{"formula": "Bi3GaAg3S8", "sg": "R-3m, no. 166", "xc": "DFT (r2SCAN)", "electronic density of states near the Fermi level (within about 0.4 eV) [states/eV per atom]": 0.270}
{"formula": "FeTa2K3O9", "sg": "P-3m1, no. 164", "xc": "DFT (r2SCAN)", "cell parameter a [Å]": 5.511, "c [Å]": 6.752}
{"formula": "Mo4As5P", "sg": "Cm", "xc": "DFT-PBEsol", "average volume per atom [Å³/atom]": 17.1}
{"formula": "tungstyl chloride (WO2Cl2)", "sg": "Cc, no. 9", "case": "free-standing 2D crystal, 2-layer stack", "experiment": "bulk WO2Cl2 (Cc): band gap 2.8 eV (UV-vis diffuse reflectance)", "xc": "DFT (LDA)", "theoretical electronic band gap [eV]": 1.97}
{"formula": "CuNi3Fe2", "sg": "P4/mmm, no. 123", "case": "(110) surface, 3.5 Å thin film", "xc": "N12", "electronic density of states near the Fermi level (within about 0.2 eV) [states/eV per atom]": 1.243, "spin polarization near EF [%]": -70.35, "largest local spin magnetic moment μ_spin [μ_B]": 2.881}
{"formula": "ZnRh5W4", "sg": "P4/mmm, no. 123", "xc": "hybrid DFT (HSE06)", "electronic density of states near the Fermi level (within about 0.2 eV) [states/eV per atom]": 0.381}
{"formula": "In2Y6O", "sg": "Fm-3m, no. 225", "case": "neutral point defect V_{In}, pure-element reservoirs, 36-atom supercell", "xc": "DFT (r2SCAN)", "remark": "doubtful", "defect formation energy [eV]": 4.04}
{"formula": "SrAuSi", "sg": "P3m1", "case": "neutral Si vacancy, 54-atom cell, from the pure elements", "xc": "optB88-vdW", "remark": "doubtful: it includes the strain energy of another functional's geometry", "defect formation energy [eV]": 1.04}
{"formula": "MoWOsTe4", "sg": "P-1", "xc": "CAM-B3LYP", "theoretical electronic band gap [eV]": 3.12}
{"formula": "Mg2NaKP2", "sg": "P4mm, no. 99", "case": "neutral point defect V_{P} (site 2 of 2), 24-atom simulation cell", "xc": "HLE17", "largest local spin magnetic moment μ_spin [μ_B]": 0.052}
{"formula": "ZnCdSn2O6", "sg": "R3", "xc": "DFT-PBEsol", "conduction-band effective mass [m₀]": 0.17}
{"formula": "CdBeSe2", "sg": "Pna21, no. 33", "case": "(100) surface, 13.5 Å thin film", "xc": "HISS", "conduction band minimum below the vacuum level [eV]": 3.42}